{"formula": "Rb3RhH6", "sg": "Fm-3m", "xc": "DSH", "calculated band gap [eV]": 6.33}
{"formula": "InCu2Sb", "sg": "R-3m", "xc": "r²SCAN+rVV10", "cell volume per atom [Å³ per atom]": 19.0}
{"formula": "RuPdSi", "sg": "P4/nmm", "xc": "r²SCAN+rVV10", "near-Fermi-level density of states (DOS, window half-width ≈ 0.4 eV) [states/eV per atom]": 0.900}
{"formula": "CdGaPSe", "sg": "R3m", "xc": "PET-MAD-S 1.6 (machine-learned potential)", "lowest zone-center optical phonon frequency (negative if imaginary) [cm-1]": 53.04}
{"formula": "Mo2Ru3Ni", "sg": "P3m1", "case": "+0.75% shear strain between [11-20] and [1-100]", "xc": "PET-OMat-S (machine-learned potential)", "lowest zone-center optical phonon frequency (negative if imaginary) [cm-1]": 65.99}
{"formula": "Lu2C3N6", "sg": "R32", "case": "+1.5% biaxial strain in the (10-10) plane", "experimental value": "unstrained Lu2C3N6 (R32): volume = 15.16 Å³/atom (293 K, diffraction)", "xc": "DFT (r2SCAN)", "cell volume per atom [Å³ per atom]": 15.3}
{"formula": "MgCdZn2TeSe3", "sg": "Cm", "xc": "DD-r²SCANH", "calculated band gap [eV]": 2.63}
{"formula": "HfZrS3Se", "sg": "Pm", "xc": "HSE06+D3", "cell volume per atom [Å³ per atom]": 23.7}
{"formula": "rock-salt ScS", "sg": "Fm-3m", "case": "-0.75% uniaxial strain parallel to [001]", "experimental value": "unstrained ScS (Fm-3m): band gap = 0 eV (a metal, no gap)", "xc": "rev-vdW-DF2", "calculated band gap [eV]": 0.00}
{"formula": "SnGe2SiO8", "sg": "Cmmm", "xc": "PET-OMAD-S (machine-learned potential)", "remark": "without LO-TO splitting", "maximum zone-center phonon frequency (no LO-TO splitting) [cm-1]": 828}
{"formula": "NaLi2O9", "sg": "Imm2", "xc": "BLYP", "cell volume per atom [Å³ per atom]": 11.5}
{"formula": "BaPtAl2", "sg": "R-3m", "xc": "hybrid DFT (HSE06)", "calculated band gap [eV]": 0.00}
{"formula": "VB", "sg": "Cmcm", "case": "lattice parameters set to TiB values", "xc": "r²SCAN-L", "near-Fermi-level density of states (DOS, window half-width ≈ 0.2 eV) [states/eV per atom]": 0.393, "⟨vF⟩ [10⁵ m/s]": 3.236}
{"formula": "BiInO3", "sg": "Pnma", "experimental value": "a = 5.955, b = 8.386, c = 5.602 Å (diffraction, on the paper's own axes)", "xc": "DFT (r2SCAN)", "a [Å]": 6.038, "b-axis lattice constant [Å]": 8.126, "cell length c [Å]": 5.600, "ρ_calc [g/cm^3]": 8.988, "avg. NN distance rNN [Å]": 2.182, "Bi–neighbour distance averaged over the 3 closest atoms [Å]": 2.231}
{"formula": "YScO3", "sg": "P6_3/mmc", "xc": "WC", "remark": "doubtful: it includes the strain energy of another functional's geometry", "formation energy from the elements [eV per atom]": -3.61}
{"formula": "Al5N2P3", "sg": "R3m", "case": "lattice parameters set to Ga5N2P3 values", "xc": "N12-SX", "calculated min. direct gap [eV]": 0.993}
{"formula": "LaRh2In2B", "sg": "P4/mmm", "xc": "hybrid DFT (HSE06)", "remark": "without LO-TO splitting", "maximum zone-center phonon frequency (no LO-TO splitting) [cm-1]": 445}
{"formula": "ZnGeSe2", "sg": "P3m1", "xc": "r²SCAN+rVV10", "a [Å]": 3.958, "cell length c [Å]": 6.828, "ρ_calc [g/cm^3]": 5.306, "avg. NN distance rNN [Å]": 2.499}
{"formula": "InS", "sg": "Pnnm", "experimental value": "band gap = 1.9 eV (orthorhombic)", "xc": "hybrid DFT (HSE06)", "calculated band gap [eV]": 2.22}
{"formula": "Ba4BiTeSBr", "sg": "I-4m2", "xc": "hybrid DFT (HSE06)", "cell volume per atom [Å³ per atom]": 40.7}
{"formula": "Ge4F4I3Br", "sg": "Cm", "xc": "rVV10", "remark": "doubtful", "harmonic average of the effective mass of holes over crystal directions [mₑ]": 0.987}
{"formula": "Rh3Ag2Sb", "sg": "P-3m1", "xc": "DFT (r2SCAN)", "cell volume per atom [Å³ per atom]": 15.8}
{"formula": "CoPd3", "sg": "P4/mmm", "case": "(001)-plane biaxial strain: +2%", "xc": "SOGGA", "lowest zone-center optical phonon frequency (negative if imaginary) [cm-1]": 121.4}
{"formula": "CsZnBiBr6", "sg": "P312", "xc": "r²SCAN+D3(BJ)", "remark": "doubtful", "harmonic average of the effective mass of holes over crystal directions [mₑ]": 5.445}